HfPtSi (F-43m) / DFT-LDA / effective mass of electrons 1.04 m_0
CrPbO4 (Cmmm, No. 65) / MACE-MPA-0 (machine-learned potential) (remark: without LO-TO splitting) / highest Γ-point phonon frequency 618 cm-1; vs measured: CrPbO4 (P21/c): highest zone-centre phonon 879 cm⁻¹ (295 K, Raman scattering)